First-principles data

Calculations on AuNO2F6 in P2/m (at 2 GPa) with r²SCAN+D3(BJ) (remark: doubtful) yield a cell parameter a of 4.613 angstrom, a c lattice constant of 4.760 angstrom, an average nearest-neighbor distance ⟨dNN⟩ of 1.667 angstrom and a ΔV/V0 of -7.480 %.
With DFT (r2SCAN), we obtain for AlGeMn2 in I4mm, #107 (remark: doubtful: the cells may be in different spin or electronic states, so their differences needn't come from the stated change) a min. optical phonon freq. at Γ (imag. as negative) of 118.2 cm-1.
With WC, we obtain for Ca2CuO3 in Immm, #71 (+2% isotropic strain within the (100) plane) a calculated energy band gap of 0.0 eV. Measurements on unstrained Ca2CuO3 (Immm) find a band gap of 1.7 eV (electron spectroscopy).
With PET-OMat-S+D3(BJ) (machine-learned potential), we obtain for ordered Hf0.5Ti0.5O2 in I41md, #109 (+3.6% [001] uniaxial strain) an E(ε) − E(0) of 16.53 meV atom⁻¹ and an applied uniaxial stress (σ > 0 for tension) of 12.46 GPa.
Calculations on Cd2HgSTe2 in Cm with PET-OMAD-S (machine-learned potential) yield a shear modulus (VRH average) of 13.94 GPa, a Hill Young's modulus EH of 37.94 GPa, an isotropic Poisson ratio (VRH) of 0.360, an aggregate compressional wave velocity VP of 3.163 km/s, an aggregate shear-wave velocity VS of 1.478 km/s and a Debye temperature ΘD from the average sound velocity of 157.9 K.
With SCAN, we obtain for ordered AuIn0.5Ga0.5Te2 in I-42m, #121 a calculated energy band gap of 0.0 eV.
Calculations on Al8CoNb2 in P4/mmm, #123 with DFT (LDA) yield a formation energy of -0.4 eV per atom.
With DFT (r2SCAN), we obtain for Al2BaSe6Si in P1, #1 (remark: doubtful) a hole effective mass (harmonic mean over directions) of 1.090 m_0.
Calculations on Cd2O6SbY in R3, #146 (fixed YCd2AsO6 cell) with hybrid DFT (HSE06) yield a calculated energy band gap of 4.0 eV.
With r²SCAN+D3(BJ), we obtain for eta-AuSn4 in Ccce, #68 (+0.8% isotropic strain within the (001) plane) a V/N of 25 Å3/atom. In the lab, unstrained AuSn4 (Aea2) shows a volume of 24.84 Å³/atom (diffraction).
With MS0, we obtain for Ag8CuNi in Cmmm a N(E) within ~0.2 eV of EF of 0.314 states/eV per atom.
With r²SCAN+rVV10, we obtain for Zr3Sn in P63/mmc a calculated energy band gap of 0.0 eV. Experimentally, Zr3Sn (A15, Pm-3n) has a band gap of 0 eV (a metal, no gap).